Computed values

compound  symmetry  system  method  remark  result  observed
Ag2SnTe2S  Cmc21  interstitial Cu  r2SCAN+rVV10, against HSE06's band edges  -  donor ionization energy 0.04 eV; acceptor transition level relative to the valence band maximum 0.56 eV; deepest defect level measured from the nearest band edge 0.04 eV  -
La₂Ni₃Ge (lanthanum nickel germanide)  R3̄m  -  r2SCAN meta-GGA  -  mass per unit volume 8.38 g cm⁻³; energy above the lowest-energy combination of other phases 155 meV/atom; E_coh 4.65 eV atom⁻¹; DOS at the Fermi level 0.81 per eV per atom  -
In2S3  R-3c  (01-12) surface  r2SCAN meta-GGA  on (01−12), next to In and S  kinetic barrier to dissociative adsorption of H₂ gas with the r2SCAN meta-GGA 0.74 eV; energy barrier for H₂ dissociation from the molecularly adsorbed state (r²SCAN) 0.80 eV; energy of the H₂ dissociation transition state with the r2SCAN functional 0.74 eV  -
Ca₃Ga₂P₄ (calcium gallium phosphide)  C2/c  -  derived from HSE06, and from the study of doping limits (r2SCAN, against HSE06's band edges)  -  width of the Fermi-level window between the doping limits 1.77 eV  -
ordered Hf₀.₇₅Ti₀.₂₅O₂  I4̄2m  -  r2SCAN meta-GGA  -  volume 10.9 Å3/atom  -
MgCd2ZnTe4  I-4  -  G0W0 with spin-orbit coupling  -  calculated energy band gap 2.25 eV  -
Sr₂NdRuO₆ (strontium neodymium ruthenium oxide)  C2/m  -  r2SCAN+rVV10  -  volume 14.3 Å3/atom  -
YZnAsO  P4/nmm  (100) surface, against: CdTe  r2SCAN+rVV10  -  semi-local DFT ionization potential (IP) 4.06 eV; χ (semilocal DFT) 2.47 eV  -
Rb4MgCl6  R-3c  -  r2SCAN+rVV10  -  mass per unit volume 2.89 g cm⁻³; energy above the lowest-energy combination of other phases 0 meV/atom; E_coh 3.48 eV atom⁻¹  -
Sn3Mo15Se19  P21/m  -  r2SCAN meta-GGA  -  bulk modulus K 43 GPa  -
Np₂Ru₃Ge (neptunium ruthenium germanide)  R3̄m  -  r2SCAN meta-GGA  -  volume 17.5 Å3/atom  -
Ti₄CoN₂ (titanium cobalt nitride)  Cmcm  -  r2SCAN meta-GGA  -  elongation of the equilibrium crystal shape 1.1; flatness of the Wulff construction 1.03; fractional area of the dominant set of symmetry-equivalent faces on the Wulff polyhedron 43.9 %; weighted surface energy of the Wulff shape 2.28 J m⁻²; formation energy ΔEf for a 5 nm crystallite -1.073 eV atom⁻¹  -
CsCuO (cesium copper oxide)  Cmcm  -  r2SCAN+rVV10  -  magnetic moment per atom 0.00 μ_B/atom  -
Sc₃TiN₄ (scandium titanium nitride)  R3̄m  -  r2SCAN meta-GGA  -  bulk modulus K 233 GPa  -
rock-salt HfC  Fm3̄m  -  r2SCAN, Reuss's bound at 300 K  -  bulk modulus (Reuss bound) at 300 K calculated with r²SCAN 238.6 GPa  bulk modulus = 242 GPa (room-temperature experiment of Brown et al. 1966)
Gd₂CoSn₆ intermetallic  Cmmm  -  r2SCAN meta-GGA  -  magnetic moment per atom 0.00 μ_B/atom  -
layered Ti₃Li₂O₇  -  V_O⁰ center, under oxygen-rich conditions  r2SCAN meta-GGA  -  formation enthalpy 5.64 eV  -
Ba3La8CuF32  Cm  -  DFT (PBEsol)  -  volume 15.5 Å3/atom  -
MgZrN₂ (magnesium zirconium nitride)  I4₁/amd  -  HSE06+D3  -  enthalpy of formation -1.64 eV atom⁻¹  -
MgLaB₃O₇  Cmme  V_O⁰ center, under oxygen-rich conditions  r2SCAN meta-GGA  -  formation enthalpy 6.68 eV  -
BeSnSb₂ (beryllium tin antimonide)  I4̄2d  -  HSE06 hybrid DFT  -  calculated energy band gap 0.56 eV  -
SrLaGaO₄ (strontium lanthanum gallium oxide)  P2₁2₁2₁  -  HSE06 hybrid DFT  -  volume 14.8 Å3/atom  -
Bi₂InTe₄ (bismuth indium telluride)  R3̄m  -  r2SCAN+rVV10  -  interlayer slip barrier per unit area 2.50 meV/Å²; sliding energy barrier (higher value if there are two interlayer gaps) 2.50 meV/Å²  -
Cr2V3O12  Pbcn  -  r2SCAN meta-GGA  -  magnetic moment per atom 0.18 μ_B/atom  -
BiZr4Te3  Pmmn  (001) surface  r2SCAN meta-GGA  on (001), next to Bi and Zr  kinetic barrier to dissociative adsorption of H₂ gas with the r2SCAN meta-GGA 1.66 eV; energy of the H₂ dissociation transition state with the r2SCAN functional 1.66 eV  -
ErPtCu₄ intermetallic  R3m  -  r2SCAN meta-GGA  -  volume 14.8 Å3/atom  -
NbCrCaSrO₆  Pc  -  r2SCAN meta-GGA  -  largest site-resolved magnetic moment 2.34 μ_B; volume magnetization μ0M 0.00 T; magnetic energy difference ΔE = E_other − EFM (lowest-energy other order) -25 meV per magnetic atom  -
Zr₃AlN (zirconium aluminum nitride)  Cmcm  -  r2SCAN meta-GGA  -  elongation of the equilibrium crystal shape 1.01; flatness of the Wulff construction 1.051; fractional area of the dominant set of symmetry-equivalent faces on the Wulff polyhedron 29 %; weighted surface energy of the Wulff shape 1.98 J m⁻²; formation energy ΔEf for a 5 nm crystallite -0.822 eV atom⁻¹; particle sphericity from the Wulff construction 0.95  -
NbPd6Al  P4/mmm  (111) surface  r2SCAN meta-GGA  -  surface energy γ 1.78 J m⁻²  -
Sb₂Se₂S  R3̄m  -  the study of doping limits (r2SCAN+rVV10, against HSE06's band edges)  -  depth of the n-type pinning level below the bottom of the conduction band 0.024 eV; p-type dopability limit above the valence band edge -0.42 eV  -
Sr4Sn11ReO16  P1  -  r2SCAN meta-GGA  -  enthalpy of formation -1.72 eV atom⁻¹  -
Fe₆AlGe (iron aluminum germanide)  P4/mmm  -  r2SCAN meta-GGA  -  enthalpy of formation -0.13 eV atom⁻¹  -